Simulation summary

Formula; Symmetry; Case; observed; Method; Remark; Result
InAl4Sb5; Imm2; -; -; strained cells' stresses (r2SCAN+rVV10); -; longitudinal modulus used as AMSET input 95 GPa
La4B2N5; C2/m; -; -; optB86b-vdW; -; enthalpy of formation -1.50 eV/atom
BaLaCuSe3; Pnma; -; -; r2SCAN+rVV10; -; enthalpy of formation -1.88 eV/atom
wurtzite-stannite Ag2HgSnS4; -; (110) surface; -; r2SCAN+rVV10; perhaps lowered by a distortion; surface energy 0.31 J/m2
La3Cu2In3; Cmcm; (021) surface; -; r2SCAN; perhaps lowered by a distortion; surface energy 0.92 J/m2
wurtzite-derived MgGeN2; -; temperature: 300, grain: 20, mass of: Mg, mass: 65.4; -; Boltzmann equation in r2SCAN, with Mg's mass set to 65.4; -; "wave-like tunneling fraction of the lattice thermal conductivity at 300 K from the Boltzmann transport equation in r2SCAN with the mass of one element altered 0.44 %; Γ_4ph/Γ_total of heat-carrying phonons at 300 K (r2SCAN, BTE, mass of one element changed) 2.5 %; phonon mean free path at 50% cumulative lattice thermal conductivity at 300 K (BTE, r2SCAN, one element's mass changed) 328.0 nm; BTE-calculated LTC along the a axis at 300 K using r2SCAN with one element assigned a different mass 54.24 W/(m K); b-axis lattice thermal conductivity at 300 K (BTE, r2SCAN) with the atomic mass of one element changed 56.10 W/(m K); c-axis lattice thermal conductivity at 300 K from the Boltzmann transport equation in r2SCAN with the atomic mass of one element altered 57.78 W/(m K)"
V2BC; Cmcm; (010) surface; -; r2SCAN; -; surface energy 2.26 J/m2
Ti6In2H; Fm-3m; -; -; r2SCAN; -; enthalpy of formation -0.27 eV/atom
La3BiS6; P21/m; -; -; r2SCAN; -; "crystallographic density D_x 5.46 g/cm^3; E_hull (compound itself excluded from the hull) 14 meV/atom; energy of cohesion 5.16 eV/atom"
SiTe2; C2/c; -; -; HSE06; -; calculated direct band gap 1.41 eV
ZrSnO4; P2/c; (11-1) surface; -; r2SCAN; -; surface energy 1.35 J/m2
Ca2MgZn; Cmcm; -; -; r2SCAN, from the optical spectrum; -; plasma frequency ω_p of the free electrons 4.19 eV
Ba3In; Pnma; (001) surface; -; r2SCAN; -; surface energy 0.39 J/m2
GaAl3Sb4; P-43m; -; -; r2SCAN; -; "electron-phonon coupling strength calculated with r2SCAN at a hole concentration of 0.1 per atom 0.35; Allen–Dynes log-average phonon frequency (0.1 holes/atom, r2SCAN) 14.2 meV; superconducting critical temperature T_c at a hole doping of 0.1 per atom (anisotropic theory, r2SCAN) 0.2 K; r2SCAN-calculated critical temperature for superconductivity at a hole doping level of 0.1 per atom 0.2 K"
KScGe2O6; C2/c; -; -; HSE06; -; "κ_L along a at 300 K (HSE06, BTE) 5.10 W/(m K); phononic thermal conductivity κ_ph parallel to the crystallographic b axis at 300 K from the BTE at the HSE06 level 4.91 W/(m K); lattice thermal cond. κ_latt ∥ c (T = 300 K, HSE06, Boltzmann eq.) 5.95 W/(m K); phonon mean-free-path at a normalised accumulated thermal conductivity of 0.5 at 300 K (Peierls–Boltzmann equation, HSE06) 33.0 nm; mean phonon thermal conductivity κ_ph at 300 K for isotopically pure material (Boltzmann transport, HSE06) 5.36 W/(m K); four-phonon scattering fraction for heat-carrying phonons at 300 K (BTE, HSE06) 5.0 %"
c-Hf3N4; -; -; bulk modulus = 227 GPa (powder, compression measurements); r2SCAN; -; bulk modulus B_0 216 GPa
Th4AlGe; I422; -; -; r2SCAN+rVV10; -; enthalpy of formation -0.43 eV/atom
V2Mn3Al; Cmmm; -; -; r2SCAN; -; "crystallographic density D_x 5.94 g/cm^3; E_hull (compound itself excluded from the hull) 3 meV/atom; energy of cohesion 4.08 eV/atom; total density of states (TDOS) at E_F 0.31 per eV per atom"
Ti2SiAs3; P-4m2; -; -; r2SCAN with the coupling to phonons; -; linear specific heat coefficient γ_el (r2SCAN, incl. any SOC correction) 5.74 mJ/(mol K²)
Sr3Mg2Sb4; C2/m; -; -; r2SCAN+rVV10; -; "crystallographic density D_x 4.65 g/cm^3; E_hull (compound itself excluded from the hull) 27 meV/atom; energy of cohesion 3.30 eV/atom; total density of states (TDOS) at E_F 0.11 per eV per atom"
LaBi2O4Cl; P4/mmm; -; -; r2SCAN+rVV10; -; largest principal value of the r2SCAN BTE lattice thermal conductivity tensor at 300 K 8.73 W/(m K)
TlTiSbO6; P312; temperature: 300; -; HSE06; -; "BTE-calculated κ_latt in the direction of easiest heat flow at 300 K (DFT-HSE06) 5.80 W/(m K); mean phonon thermal conductivity κ_ph at 300 K for isotopically pure material (Boltzmann transport, HSE06) 5.53 W/(m K); four-phonon scattering fraction for heat-carrying phonons at 300 K (BTE, HSE06) 5.5 %; phonon mean-free-path at a normalised accumulated thermal conductivity of 0.5 at 300 K (Peierls–Boltzmann equation, HSE06) 29.0 nm; κ_L along a at 300 K (HSE06, BTE) 5.80 W/(m K); phononic thermal conductivity κ_ph parallel to the crystallographic b axis at 300 K from the BTE at the HSE06 level 5.80 W/(m K)"
Ti6In2O; C2/m; -; -; r2SCAN+DMFT at 600 K with no U on the anions, paramagnetic, from the conductivity under 0.5 eV; -; effective plasma frequency ω_p from the DMFT optical spectral weight below 0.5 eV 3.47 eV
MgCd4Se5; P3m1; (10-10) surface; -; r2SCAN; -; surface energy 0.36 J/m2
CuSn2As3; Cc; -; -; r2SCAN+rVV10; -; "κ-weighted median phonon MFP (r2SCAN, BTE, 300 K) 177.9 nm; 4-phonon to total scattering rate ratio for heat-carrying modes (phonon BTE, r2SCAN, 300 K) 11.5 %"
Sr3LaSi8; P-4m2; -; -; r2SCAN; -; enthalpy of formation -0.49 eV/atom
Th2PtAs2; P63/mmc; -; -; rev-vdW-DF2; -; atomic volume 23.6 Å³/atom
LuAlB4; Pbam; -; -; r2SCAN; -; net spin moment 0.00 μ_B/atom
SrMg2P2; P-3m1; -; -; r2SCAN+rVV10; -; "crystallographic density D_x 2.86 g/cm^3; E_hull (compound itself excluded from the hull) -130 meV/atom; energy of cohesion 3.69 eV/atom"
BaSi; Cmcm; -; volume = 30.97 Å³/atom (diffraction); r2SCAN; -; atomic volume 31.6 Å³/atom
AgIn2AsTe2; I-4m2; -; -; Boltzmann equation in r2SCAN+rVV10; -; "r2SCAN BTE coherent share of κ_lat at 300 K 4.21 %; lattice thermal conductivity anisotropy ratio κ_max/κ_min at 300 K (BTE, r2SCAN) 1.80; lowest principal lattice thermal conductivity at 300 K from the phonon Boltzmann equation with r2SCAN force constants 1.28 W/(m K); mean relative spectral width of the phonon modes at 300 K from Boltzmann transport theory at the r²SCAN level 4.75 %; isotropic average of the lattice thermal conductivity tensor at 300 K (Boltzmann transport, r2SCAN meta-GGA) 1.97 W/(m K)"
BiPdSbO6; P312; -; -; strained cells' stresses (r2SCAN); -; longitudinal modulus used as AMSET input 236 GPa